Compound; Symmetry; Method; Remark; Result; experiment
MoNpTlO6; P-31c, trigonal; r²SCAN+U; -; magnetic moment per atom 0.22 Bohr magnetons per atom; -
PtIrLa2; P2_1/m, monoclinic; r2SCAN meta-GGA; -; "400–700 nm absorption cross section per volume of a sphere in water in the small-particle limit 11 μm²/μm³; 700–1350 nm absorption cross section per volume of a sphere in water in the small-particle limit 5.3 μm²/μm³"; -
IrSiTe; P2_1/c, monoclinic; HSE06 hybrid DFT; -; computed band gap 1.53 eV; -
Pt3Mg2Ge; P6_3/mmc, hexagonal; r2SCAN meta-GGA; -; "hyperbolic window width 0.00 eV; mean interband ε″ (800–2500 nm) 34"; -
Fe5CaO7; Cmcm, orthorhombic; HSE06 hybrid DFT; -; computed band gap 1.67 eV; -
AlMo2V5; I4/mmm, tetragonal; r2SCAN meta-GGA; -; "N_3d(EF) of V in states/(eV·V atom) 0.76; N_4d(EF) of Mo in states/(eV·Mo atom) 0.41; N_3p(EF) of Al in states/(eV·Al atom) 0.047"; -
HfCuSi2; P4/nmm; r2SCAN meta-GGA; -; "minimum copper–silicon bond distance d_min 2.39 angstrom; nearest-neighbour Si–Si distance 2.59 angstrom; minimum hafnium–silicon bond distance d_min 2.73 angstrom"; -
AgPd5Sb; P4/mmm, tetragonal; r2SCAN meta-GGA; -; "5p orbital population per Sb atom (occupied states) 3.1; mean energy of the filled antimony 5p states measured from the Fermi level -4.35 eV"; -
SnSrS2; Cm, monoclinic; r²SCAN+rVV10 shifted to the HSE06 gap; -; "refractive index extrapolated to infinite wavelength 3.13; ion-clamped dielectric constant 9.78; n(589 nm) 3.61; birefringence in the long-wavelength limit 0.532; birefringence at 589 nm 0.556; photon energy at which the direct absorption coefficient reaches 1 μm⁻¹ 0.89 eV"; -
Mg5Ga2Bi; I4/mcm; r2SCAN meta-GGA; -; "lightness (L*) 84; CIELAB a* -1; b* value 0.00; CIELAB chroma C* 1"; -
C5H13N3O5; P2_1, monoclinic; r²SCAN+rVV10; -; mean atomic volume 8.2 Å^3/atom; volume 8.51 Å³/atom (293 K, diffraction)
AuRb2CsO2; Pnma, orthorhombic; r²SCAN+rVV10; -; "minimum gold–oxygen bond distance d_min 2.00 angstrom; minimum cesium–oxygen bond distance d_min 2.74 angstrom; minimum rubidium–oxygen bond distance d_min 2.82 angstrom"; -
Co6Fe5Si; Immm, orthorhombic; r2SCAN meta-GGA; -; "net magnetization 2.18 T; spin polarisation at the Fermi level -5 %"; -
Fe2TmSi2; I4/mmm, tetragonal; r2SCAN meta-GGA; 4f moments left out; "volume scaling exponent of the magnetic moment 0.76; inverse volume compressibility 131 GPa"; -
Au2PdMg2; C2/m, monoclinic; r2SCAN meta-GGA; -; mean atomic volume 16.7 Å^3/atom; -
HfTlRbS3; P2_1/m, monoclinic; r²SCAN+rVV10; -; "electric field gradient Vzz at Hf 5.23 ×10²¹ V/m²; EFG asymmetry parameter η at the Hf site 0.85; absolute value of eQV_zz/h at the hafnium nucleus 426 MHz; highest nuclear quadrupole resonance frequency of hafnium 84.2 MHz"; -